formula & space group & system & method & ionization potential [eV] & expt. \\
\hline
ordered Hf0.5Zr0.5O2 & No. 59 & (100) surface plane, 3.6 Å thick & DFT-PBEsol & 6.12 & - \\
KCl (muriate of potash) & - & (110) surface plane, 13.3 Å thick & DFT-PBEsol & 5.83 & KCl (Fm-3m): ionisation energy = 8.6 eV (slow-electron absorption) \\